DFT (PBE) run on PbTaO3Se (Amm2), on the lattice of PbRuO3Se finished: D(E) averaged from about 0.2 eV below to about 0.2 eV above E_F = 0.626 states/eV per atom
DFT (PBEsol) run on monoclinic HgMnSSe (Cm, No. 8), +3% isotropic strain within the (001) plane finished: highest spin moment of any atom = 4.121 μB, strain energy = 9.672 meV/atom, average in-plane stress (tensile positive) = 2.183 GPa
DFT (PBEsol) run on TaNbN2 (Pmma) finished: E_form = -1.3 eV per atom
PBE+D3(BJ) run on hexagonal AlGa2N3 (P-6m2, No. 187) finished: volume = 15 Å^3/atom
MS2 run on orthorhombic NbW2MoSe8 (Pmm2, No. 25), uniaxial strain ε = -3.6% along [001] (remark: doubtful: the average over energy may be far from the value at the Fermi level itself, and can even change the other way) finished: D(E) averaged from about 0.4 eV below to about 0.4 eV above E_F = 0.275 states/eV per atom
DFT (r2SCAN) run on cubic ErAgSn (F-43m, No. 216) finished: D(E) averaged from about 0.2 eV below to about 0.2 eV above E_F = 2.573 states/eV per atom, average band velocity magnitude at E_F = 0.500 10⁵ m/s, electron spin polarization in an energy window around E_F = -94.73 %, highest spin moment of any atom = 2.796 μB
HSE06@PBE run on HfZrSe4 (P21/m) finished: theoretical band-gap energy = 1.5 eV
GFN1-xTB (tight binding) run on trigonal Sn5Si7 (P3m1, No. 156), -1.6% isotropic strain within the (10-10) plane finished: strain energy = 4.655 meV/atom, average in-plane stress (tensile positive) = -1.672 GPa
DFT (PBEsol) run on Sc2Ni2SnS (R3m), -2% biaxial strain in the (0001) plane finished: volume = 16 Å^3/atom
hybrid DFT (HSE06) run on double perovskite cesium sodium yttrium chloride finished: theoretical smallest valence-to-conduction band gap at the same k-point = 6.603 eV
mBJ run on orthorhombic Pb3HfTi2O9 (Cmmm, No. 65) (remark: doubtful) finished: harmonic mean of the directional hole effective masses = 0.588 m_0
DFT (PBE) run on tetragonal NaAgPdH4 (P42/mmc, No. 131) finished: harmonic mean of the directional hole effective masses = 1.314 m_0, highest Γ-point phonon frequency of the simulation cell = 1804 cm^-1, relative energy vs. I-4m2 ordering = 3.419 meV/atom
SevenNet-l3i5 (machine-learned potential) run on hexagonal HfMo2N3 (P63/mmc, No. 194) (remark: without LO-TO splitting) finished: ω_max(Γ) = 597 cm^-1
DFT (PBE) run on rhombohedral BiIn3O6 (R3, No. 146) finished: electron band mass = 0.89 m_0
DFT (PBE) run on cubic titanium nitride (Fm-3m, No. 225), same cell size and shape as VN finished: mean nearest-neighbor separation = 2.058 angstrom, avg. NN distance at the Ti site (6 neighbors) = 2.058 angstrom
DFT (PBEsol) run on orthorhombic Ti3NbSi8 (C222, No. 21) finished: D(E) averaged from about 0.4 eV below to about 0.4 eV above E_F = 0.286 states/eV per atom
AM05 run on orthorhombic MgCd2SSe2 (Imm2, No. 44), -1.2% isotropic strain within the (001) plane finished: strain energy = 1.258 meV/atom, average in-plane stress (tensile positive) = -0.579 GPa
DFT (PBE) run on hexagonal ordered LaPd2Ga1.5Al1.5 (P6/mmm, No. 191), +2% isotropic strain within the (10-10) plane finished: D(E) averaged from about 0.4 eV below to about 0.4 eV above E_F = 0.439 states/eV per atom, average in-plane stress (tensile positive) = 3.341 GPa
DFT (PBE) run on Li3N (P6/mmm), +3% biaxial strain in the (10-10) plane (remark: doubtful) finished: relative permittivity ε_r (electronic contribution, averaged over directions) = 5.950
DFT (PBE) run on orthorhombic BaNiOSe (Cmcm, No. 63) finished: volume = 20 Å^3/atom
MACE-MPA-0 (machine-learned potential) run on hexagonal ordered Hg0.5Zn0.5S (P-6m2, No. 187) finished: c44 = 16.89 GPa
vdW-DF-cx run on wurtzite boron nitride, uniaxial strain ε = -1% along [0001] finished: strain energy = 1.975 meV/atom, uniaxial stress (+ tensile, − compressive) = -10.62 GPa
DFT (PBEsol) run on cubic BaFeO3 (Pm-3m, No. 221) finished: volume = 12 Å^3/atom [expt.: BaFeO3 (R3m): volume = 13.08 Å³/atom (293 K, diffraction)]
HSE06@PBE run on monoclinic ordered In0.25Ga0.25Al0.5N (Pm, No. 6) finished: theoretical band-gap energy = 2.9 eV
LAK run on tetragonal barium iron tantalate (P4/mmm, No. 123) (remark: doubtful: it includes the strain energy of another functional's geometry) finished: E_form = -2.9 eV per atom
DFT (PBE) run on trigonal ordered MgS0.25Se0.25Te0.5 (P3m1, No. 156) finished: c13 = 28.54 GPa, c33 = 62.27 GPa, c44 = 12.18 GPa, Poisson's ratio ν_H in the Hill approximation = 0.345, speed of sound (longitudinal, polycrystalline) = 4.224 km s⁻¹, transverse elastic wave velocity in the polycrystal = 2.056 km s⁻¹
rev-vdW-DF2 run on ZnGeO2 (P4/nmm) finished: E_form = -1.2 eV per atom
DFT (r2SCAN) run on β-Sn3N4 (P63/m) (remark: doubtful: it includes the strain energy of another functional's geometry) finished: E_form = 0.2 eV per atom
DFT (LDA) run on Cs2TiF6 (P-3m1), on the lattice of Cs2ZrF6 finished: theoretical smallest valence-to-conduction band gap at the same k-point = 5.032 eV
PBE+U run on tetragonal EuCu8Si4 (I4/m, No. 87) finished: unit-cell parameter a = 10.30 angstrom, length of lattice vector c = 3.788 angstrom
DFT (PBE) run on Li6Mg5Al (P3m1) finished: E_form = -0.1 eV per atom
PBE+U run on rhombohedral BaCr3Mn4O12 (R-3, No. 148) finished: E_form = -2.1 eV per atom